Computed values

MgZnHg4Se6 in Cm was studied in r²SCAN, where its V/N equals 28 Å³/atom. RhPd5 in #65 was studied in GGA-PBEsol, where its V/N equals 14 Å³/atom. Within HSE12s, Sc5SiSe2S2 in #12 is found to have a V/N of 19 Å³/atom. KNaAsH in #156 was studied in PET-MAD-S 1.6 (machine-learned potential), where its V/N equals 24 Å³/atom. ZrRu in #63 was studied in PET-OMAD-S (machine-learned potential), where its V/N equals 17 Å³/atom. Experimentally, ZrRu (Pm-3m) has a volume of 17.16 Å³/atom (diffraction). Within PET-MAD-S 1.6 (machine-learned potential), Ba3SrPo4 in #221 is found to have a V/N of 44 Å³/atom. CuBiO3 in #14 was studied in r²SCAN, where its V/N equals 14 Å³/atom. Within GGA-PBEsol, CsNa2TaS4 in #121 is found to have a V/N of 29 Å³/atom.